Computed values

HfZrSi2As2 (P4mm)
functional: SevenNet-l3i5 (machine-learned potential)
remark: without LO-TO splitting
top zone-centre optical mode: 302 cm-1

ordered Hg0.4Zn0.6Se0.2Te0.8 (R3m, rhombohedral)
functional: PET-OMAD-S+D3(BJ) (machine-learned potential)
volume: 28 Å^3/atom

Ge4 Pb1 Si3 (R3m, rhombohedral), -2.25% (0001) biaxial strain
functional: GGA-PBEsol
lowest zone-center optical phonon frequency (negative if imaginary): 26.42 cm-1

CdB2O4 (Cccm), +0.8% uniaxial strain along [100]
functional: PET-OMat-S (machine-learned potential)
volume: 10 Å^3/atom

C1 N1 V1 W1 (Amm2, orthorhombic)
functional: GGA-PBEsol
heat of formation: -0.7 eV per atom

Ta6SeS (Pm-3)
functional: r²SCAN
remark: doubtful: the cell and its end members may not have kept one structure
energy of mixing ΔE_mix (reference states: Ta3Se and Ta3S, both in space group Pm-3n): 6.333 meV atom⁻¹

Cu3Au-type Pt3Ni
functional: MACE-MPA-0 (machine-learned potential)
volume: 15 Å^3/atom

SnGe3SSe3 (R3m)
functional: PET-OMat-S (machine-learned potential)
volume: 24 Å^3/atom

Br2 I1 K1 (R-3m, rhombohedral)
functional: AM05
calculated minimum direct band gap: 1.895 eV

ZnAl2SeTe3 (P1), -0.75% uniaxial strain along [001]
functional: HSE
calculated minimum direct band gap: 2.529 eV

Ga1 Sc1 Si1 Zn1 (Pmmm, orthorhombic)
functional: r²SCAN
heat of formation: -0.4 eV per atom

KAuH2 (Immm)
functional: GGA-PBEsol
volume: 19 Å^3/atom

Ca1 Te4 Tl2 (Cccm, orthorhombic)
functional: PET-OMAD-S (machine-learned potential)
volume: 33 Å^3/atom

Bi1 Cs1 S2 (R-3m, rhombohedral)
functional: DD-RSH-CAM
calculated band gap Eg: 2.1 eV
measured: Bi1 Cs1 S2 (β, CsSbS2 type, P21/c): band gap 1.43 eV

ordered Ag2Te0.5Se2.5 (I4/m, tetragonal)
functional: r²SCAN
heat of formation: -0.1 eV per atom

Mg2Cd3S3Se2 (R3m), +3% biaxial strain in the (0001) plane
functional: HSE
calculated band gap Eg: 2.0 eV

cubic BaFeO3, -1.2% (111) biaxial strain
functional: GGA-PBEsol
volume: 12 Å^3/atom
measured: unstrained BaFeO3 (R3m): volume 13.08 Å³/atom (293 K, diffraction)

Si1 Ta1 (I41/amd, tetragonal)
functional: mBEEF
near-Fermi-level density of states (DOS, window half-width ≈ 0.2 eV): 0.632 states/eV per atom
average electron speed at the Fermi level: 5.111 10⁵ m/s

B2 S6 Sn1 Ti1 (R-3, rhombohedral), biaxially strained by +1% in the (0001) plane, cell otherwise fixed
functional: r²SCAN
lowest zone-center optical phonon frequency (negative if imaginary): 32.86 cm-1

SrCaW2O8 (I-4)
functional: r²SCAN
density: 6.234 g/cc
mean nearest-neighbour distance: 1.908 angstrom
a: 5.342 angstrom
unit-cell edge length c: 11.63 angstrom
average nearest-neighbor distance around Sr (CN = 8): 2.557 angstrom
average nearest-neighbor distance around Ca (CN = 8): 2.498 angstrom

Br4 H2 K1 Tl1 (I422, tetragonal)
functional: PET-MAD-S 1.6 (machine-learned potential)
remark: without LO-TO splitting
top zone-centre optical mode: 794 cm-1

Cd1 Cl6 Cs1 Tl1 (P312, trigonal)
functional: rev-vdW-DF2
volume: 34 Å^3/atom

C2 Nb1 W1 (Pmm2, orthorhombic), using the WMoC2 cell parameters
functional: HISS
near-Fermi-level density of states (DOS, window half-width ≈ 0.2 eV): 0.447 states/eV per atom
average electron speed at the Fermi level: 4.727 10⁵ m/s

C1 S3 Y4 (I4/mmm, tetragonal)
functional: WC
remark: doubtful: it includes the strain energy of another functional's geometry
heat of formation: -1.9 eV per atom